1. La3Sn (space group No. 221): PET-OMat-S (machine-learned potential) V/N 32.0 Å³/atom [measured: volume 33.65 Å³/atom (diffraction)]
2. ErNi4Sb4Y3 (space group No. 215): PET-OMat-S (machine-learned potential) GH 60.06 GPa, Young's modulus E in the Hill approximation 148.1 GPa, Γ-point frequency of the computational cell's topmost phonon branch 199.7 cm⁻¹, formation energy referenced to the F-43m phases of ErNiSb and YNiSb 0.140 meV atom⁻¹, ν_VRH 0.233, longitudinal wave velocity of the polycrystalline aggregate 4.788 km s⁻¹
3. Cu2As (space group P4/nmm), (100) surface, 5.6 Å film: GGA-PBEsol DOS near EF (about ±0.2 eV) 0.510 states/eV per atom
4. Ca6GeO2Sn (space group No. 225): PBEsol+D3 E_f -1.70 eV atom⁻¹
5. antifluorite K2PtCl6 (space group Fm-3m), (111) surface, 5.8 Å film: GGA-PBE mean distance to the closest neighbouring atom 2.553 Å, film thickness measured between the outermost atomic centers 2.719 Å, minimum interatomic distance 2.350 Å
6. Al2NiPt (space group No. 139): GGA-PBEsol DOS near EF (about ±0.4 eV) 0.413 states/eV per atom
7. orthorhombic ClNaO4(001) slab (space group No. 63), 3.6 Å slab: PW91 (remark: doubtful: it includes the strain energy of another functional's geometry) surface formation energy 0.17 J m-2
8. HfO3Zn (space group No. 155): GGA-PBEsol cell parameter a 5.246 Å, c-axis lattice parameter 14.49 Å